DFT results

Compound & Space group & System & expt. & Functional & Remark & Result \\
\hline
3R-copper indium oxide & - & - & - & PBE & - & theoretical smallest direct gap 0.513 eV \\
Hf1 Si8 Ti2 Zr1 & Cm & - & - & LAK & doubtful: it includes the strain energy of another functional's geometry & formation energy -0.45 eV per atom \\
C5 Hf4 Ta1 & I4/mmm & - & - & PBEsol & - & volume 11.9 Å³ per atom \\
ordered Hf$_{0.5}$Zr$_{0.5}$O$_{2}$ & P$\bar{4}$m2 & -2% biaxial strain in the (001) plane & - & HSE06@PBE & - & theoretical band gap 6.33 eV \\
ruthenium diselenide & Pnnm & -1.6% uniaxial strain along [010] & unstrained RuSe2 (Pa-3): band gap 0.9 eV & LDA & - & theoretical band gap 0.64 eV \\
TiNbO4 & Pmn21 & +2.4% biaxial strain in the (100) plane & - & PBEsol & - & energy relative to the unstrained cell 14.13 meV/atom; mean in-plane stress, positive in tension 8.589 GPa \\
As2 B3 P1 & Imm2 & +1.6% biaxial strain in the (100) plane & - & r2SCAN & - & lattice constant a 3.311 Å; lattice constant b 10.13 Å; lattice constant c 4.777 Å; density 4.420 g/cm³; mean distance to the nearest neighbour 2.015 Å; shortest distance from As to its first shell of neighbours 2.068 Å \\
WS2 & - & sheet, -2% biaxial strain in its plane & - & revPBE & - & lowest optical phonon at the zone centre (negative if imaginary) 288.8 cm⁻¹ \\
K2 Nb1 O6 Ta1 & Pm & -3% biaxial strain in the (001) plane & unstrained KTa0.5Nb0.5O3 (alloy): band gap 3.6 eV & PBEsol & - & theoretical band gap 1.69 eV \\
2H-stannic sulfide & - & -2.4% biaxial strain in the (0001) plane & unstrained SnS2 (berndtite, P-3m1): band gap 2.1 eV & LDA & - & theoretical band gap 1.18 eV \\
ordered Sn$_{0.5}$Ge$_{0.5}$ & P3m1 & +2.4% biaxial strain in the (0001) plane & - & AM05 & - & density of states within about 0.2 eV of the Fermi level 0.086 states/eV per atom \\
molybdenum sulfoselenide & P$\bar{3}$m1 & -0.8% biaxial strain in the (0001) plane & - & r²SCAN+D3(BJ) & - & hole mass (harmonic mean over directions) 0.829 m_e; energy relative to the unstrained cell 2.172 meV/atom; mean in-plane stress, positive in tension -2.125 GPa \\
Au2PdSn2Sb & P-4m2 & - & - & PBE & - & volume 23.9 Å³ per atom \\
Hf1 O8 Si3 & C2/m & on the lattice of TiSi3O8 & - & PBEsol & - & theoretical band gap 3.53 eV \\
rutile magnesium difluoride & P4$_{2}$/mnm & +1% biaxial strain in the (001) plane & unstrained MgF2 (P42/mnm): volume 10.88 Å³/atom (diffraction) & PBE & - & volume 11.4 Å³ per atom \\
As1 B3 P1 Sb1 & P3m1 & - & - & MACE-MPA-0 (machine-learned potential) & - & volume 14.7 Å³ per atom \\
Cu2 O2 Sr1 & I4$_{1}$/amd & - & a = 5.48, c = 9.82 Å, density 5.54 g/cm³ (single crystal, X-ray density, X-ray diffraction) & PBE & - & lattice constant a 5.544 Å; lattice constant c 9.887 Å; density 5.392 g/cm³; mean distance to the nearest neighbour 1.985 Å; shortest distance from Cu to its first shell of neighbours 1.867 Å; longest distance from Cu to its first shell of neighbours 1.867 Å \\
Zr4TiN5 & C2/m & - & - & PBEsol & doubtful: it includes the strain energy of another functional's geometry & formation energy -2.15 eV per atom \\
Al2AsN & Cm & - & - & PBEsol & - & volume 15.4 Å³ per atom \\
Ag1 F4 Ni1 & Cmmm & - & - & r2SCAN & - & largest spin moment on one atom 1.341 μB \\
ordered In$_{1.5}$Ga$_{0.5}$O$_{3}$ & R3 & - & - & PBE & - & volume 12.4 Å³ per atom \\
Al6 As3 P1 Sb2 & Cm & - & - & PBE & - & volume 25.1 Å³ per atom \\
Hg2 Mg1 S3 & Pmn2$_{1}$ & - & - & LAK & - & electron effective mass 0.15 electron masses \\
MgZn2O3 & P3m1 & +1.5% biaxial strain in the (0001) plane & - & vdW-DF-cx & - & energy relative to the unstrained cell 3.567 meV/atom; mean in-plane stress, positive in tension 3.216 GPa \\